DFT results

Within B3LYP, 2H-silicon (biaxially strained by -1.5% in the (10-10) plane) is found to have a calculated minimum direct band gap of 2.137 eV. In the lab, unstrained Si (diamond structure, Fd-3m) shows a smallest direct gap of 3.35 eV (at Gamma point).

ZrTeHI (No. 160) was studied in r2SCAN+D3(BJ), where its calculated minimum direct band gap equals 1.980 eV.

Mo2S2SeTe (No. 8) was studied in HSEsol, where its calculated minimum direct band gap equals 1.796 eV.

GaO (Immm) was studied in HSE06, where its calculated minimum direct band gap equals 3.019 eV.

Within r2SCAN0, In3GaSe3S (Cm) is found to have a calculated minimum direct band gap of 2.204 eV.

In3AlAs2Sb2 (No. 35) (-0.5% strain applied along the [010] axis) was studied in CAM-B3LYP, where its calculated minimum direct band gap equals 2.811 eV.

Within HSE06, ordered AgCl0.75Br0.25 (No. 121) is found to have a calculated minimum direct band gap of 2.639 eV.

Within evGW0@r2SCAN, Al5C3N (No. 186) is found to have a calculated minimum direct band gap of 2.562 eV.

Within HISS+SOC, wurtzite cadmium sulfide is found to have a calculated minimum direct band gap of 2.676 eV. In experiments on it, the band gap is 2.45 eV (wurtzite).

Within DD-RSH-CAM, CsYS2 (R-3m) is found to have a calculated minimum direct band gap of 4.289 eV.

carbon disulfide (No. 167) (at 4 GPa) was studied in rVV10, where its calculated minimum direct band gap equals 2.083 eV.

Within WC, AgCd2InSe2S2 (No. 42) is found to have a calculated minimum direct band gap of 0.356 eV.

LiThNSe (No. 166) (shear strain of +2.25% between the [11-20] and [1-100] directions) was studied in HSE06, where its calculated minimum direct band gap equals 2.904 eV, its E(ε) − E(0) equals 1.359 meV per atom and its shear stress component equals 1.021 GPa.

Within GW (G0W0@r2SCAN), SrLiSb (No. 187) is found to have a calculated minimum direct band gap of 1.870 eV.

ordered Cd0.25Zn0.75Se (No. 160) (+2.4% biaxial (11-20) strain at constant perpendicular cell length) was studied in HSE06, where its calculated minimum direct band gap equals 1.621 eV, its E(ε) − E(0) equals 11.56 meV per atom and its half-trace of the in-plane stress tensor (compression negative) equals 2.984 GPa. In experiments on Cd0.25Zn0.75Se (alloy, F-43m), the band gap is 2.46 eV (film, 15 K, photoluminescence).

CsScCdBr6 (No. 149) was studied in HSE06, where its calculated minimum direct band gap equals 4.233 eV, its G_H equals 4.99 GPa, its VRH Young's modulus equals 13.25 GPa, its elastic modulus C11 equals 25.93 GPa, its elastic modulus C12 equals 12.38 GPa and its elastic modulus C13 equals 8.44 GPa.

TlAlPAs (No. 8) was studied in HISS+SOC, where its calculated minimum direct band gap equals 1.171 eV.

Within HSE06, CsLiSO4 (F-43m) (on the lattice of CsLiSeO4) is found to have a calculated minimum direct band gap of 6.636 eV.

Ca2CdO3 (P-3m1) was studied in rSCAN, where its calculated minimum direct band gap equals 3.065 eV.

tetraarsenic pentasulfide (No. 11) was studied in r2SCAN+D3(BJ), where its calculated minimum direct band gap equals 2.249 eV.

Within HISS, scheelite calcium tungstate is found to have a calculated minimum direct band gap of 6.707 eV.

Cs2Pd2PtSe4 (Fmmm) (-1.5% biaxial strain in the (010) plane) was studied in rev-vdW-DF2, where its calculated minimum direct band gap equals 1.179 eV.

RbNaMgO2 (C2/c) (-1.5% biaxial strain in the (001) plane) was studied in TM (remark: doubtful: the cell isn't fully relaxed), where its calculated minimum direct band gap equals 2.818 eV.

Within HSE06, Na5CuO2Te (No. 123) is found to have a calculated minimum direct band gap of 2.810 eV.